Q: What does rVV10 give for Ga2B2N3As (space group Pmm2) (at 3 GPa)?
A: The volume is 13.6 Å³ per atom.

Q: What does GGA-PBEsol give for a two-dimensional crystal of PtHfS2Se2 (biaxial in-plane strain ε = +1.6%) (remark: doubtful)?
A: The electron affinity is 5.20 eV.

Q: What does PET-OMat-S (machine-learned potential) give for ordered Hf0.5Ti0.5N (space group P-3m1, #164)?
A: The volume is 11.1 Å³ per atom.

Q: What does MACE-MPA-0 (machine-learned potential) give for beta-PbO2 (space group P42/mnm)?
A: The lowest optical phonon at the zone centre (negative if imaginary) is 67.28 cm⁻¹.

Task: estimate the r²SCAN+rVV10 result for In4S3Te3 (space group C2/m) (+2% biaxial strain in the (100) plane).
Answer: volume 28.3 Å³ per atom

Q: What does rigid-ion Morse (force field) give for Sc4ZnMgO8 (space group F-43m, #216) (under uniaxial strain of +1.2% in the [001] direction)?
A: The energy relative to the unstrained cell is 0.859 meV/atom and the uniaxial stress, positive in tension is 1.964 GPa.

Q: What does r²SCAN give for CdIrTh (space group P-62m, #189)?
A: The density is 13.28 g/cm³, the mean distance to the nearest neighbour is 2.891 Å, the lattice constant a is 7.572 Å, the lattice constant c is 4.054 Å and the mean distance from the Cd site to its 12 nearest neighbours is 3.158 Å.

Q: What does GGA-PBEsol give for β-zinc pyrovanadate (space group C2/m, #12)?
A: The hole mass (harmonic mean over directions) is 1.819 m_e.

Task: estimate the r²SCAN result for ordered Mg0.5Zn0.5O (space group Pmc2_1, #26) (under uniaxial strain of +1.6% in the [100] direction).
Answer: volume 11.9 Å³ per atom

Q: What does GGA-PBEsol give for V2MnCoO7 (space group C2, #5) (under uniaxial strain of +1.5% in the [010] direction)?
A: The net moment is 0.71 μB per atom.

Q: What does MS2 give for Zn2CdMg3S6 (space group P3m1, #156) (lattice parameters set to Mg3CdZn2Se6 values)?
A: The mean electron mass is 0.20 electron masses.

Task: estimate the GFN1-xTB (tight binding) result for Mo3NbS4Se4 (space group P3m1, #156) (remark: doubtful: it relaxed to a cell whose proportions differ from the given one's by over 8%).
Answer: density of states within about 0.4 eV of the Fermi level 0.283 states/eV per atom

Q: What does CHGNet 0.3.0 (machine-learned potential) give for InSc2N3 (space group P-3m1, #164) (+3% (0001) biaxial strain)?
A: The volume is 12.3 Å³ per atom.

Task: estimate the r²SCAN result for rock-salt GeS (space group Fm-3m).
Answer: volume 19.5 Å³ per atom
As measured, GeS (Pnma) has a volume of 20.48 Å³/atom (diffraction).

Q: What does GGA-PBE give for tetragonal Mn2Sb (space group P4/nmm) (+3% uniaxial strain along [001])?
A: The mean transverse strain is -0.551 %.

Task: estimate the GGA-PBEsol result for Nb2LaLiO7 (space group I-4m2, #119).
Answer: volume 13.3 Å³ per atom

Task: estimate the GGA-PBEsol result for NiWO4 (space group P2/c) (+1% uniaxial strain along [100]) (remark: not the ground state).
Answer: volume 10.4 Å³ per atom
Measurements on unstrained NiWO4 (P2/c) find a volume of 10.65 Å³/atom (diffraction).

Task: estimate the LAK result for SnGeSi2O8 (space group Immm) (-1% uniaxial strain along [100]).
Answer: calculated band gap 3.52 eV

Task: estimate the GGA-PBE result for Cs2Cd2Cl3I3 (space group P-4m2).
Answer: density 4.343 g/cm³, mean distance to the nearest neighbour 3.033 Å, lattice constant a 5.714 Å, lattice constant c 11.45 Å and mean distance from the Cd site to its 6 nearest neighbours 2.862 Å

Task: estimate the GGA-PBE result for ZnCdMg2O4 (space group Pm, #6).
Answer: energy of formation -1.92 eV per atom

Task: estimate the rev-vdW-DF2 result for Co3Fe (space group Pmm2, #25) (+1% (001) biaxial strain).
Answer: net moment 1.77 μB per atom

Task: estimate the GGA-PBE result for Sc2AlInN4 (space group Fmmm) (remark: doubtful: it includes the strain energy of another functional's geometry).
Answer: energy of formation -1.05 eV per atom

Task: estimate the GGA-PBEsol result for lead metastannate (space group P4mm, #99).
Answer: density 9.045 g/cm³, mean distance to the nearest neighbour 2.135 Å, lattice constant a 4.076 Å and mean distance from the Sn site to its 5 nearest neighbours 2.044 Å
In experiments on PbSnO3 (phase not stated), the density is 8.1 g/cm³.

Task: estimate the rSCAN result for AlAgSeTe (space group Cc, #9) (-3.6% (001) biaxial strain).
Answer: calculated band gap 1.55 eV

Q: What does GGA-PBEsol give for MnS2 (space group Pa-3) (spins ferromagnetic)?
A: The lattice constant a is 5.437 Å, the density is 4.920 g/cm³ and the mean distance to the nearest neighbour is 2.255 Å.
As measured, MnS2 (hauerite, Pa-3) has a density of 3.46 g/cm³ (specific gravity).

Task: estimate the vdW-DF-cx result for ordered Ge0.25Si0.75O2 (space group C2, #5) (remark: doubtful: it includes the strain energy of another functional's geometry).
Answer: energy of formation -2.56 eV per atom

Q: What does GGA-PBE give for ZrAl2CaSe6 (space group I-42m, #121)?
A: The volume is 22.8 Å³ per atom.

Task: estimate the HSE result for a two-dimensional crystal of Mo3S4Se2.
Answer: calculated band gap 2.27 eV

Q: What does SevenNet-l3i5 (machine-learned potential) give for SnPdCu6 (space group P4/mmm, #123)?
A: The bulk modulus is 134 GPa.

Task: estimate the GFN1-xTB (tight binding) result for Sn2Si5Ge7 (space group Imm2, #44) (Imm2 ordered phase, 29% dissimilar pairs) (remark: without LO-TO splitting).
Answer: top optical phonon 349 cm⁻¹

Task: estimate the PET-OMAD-S (machine-learned potential) result for TaSiC2 (space group P3m1, #156).
Answer: volume 12.2 Å³ per atom

Q: What does r²SCAN give for a sheet of GeSe (+2.25% uniaxial strain along a shortest lattice vector, other dimensions held)?
A: The ionization potential is 4.58 eV.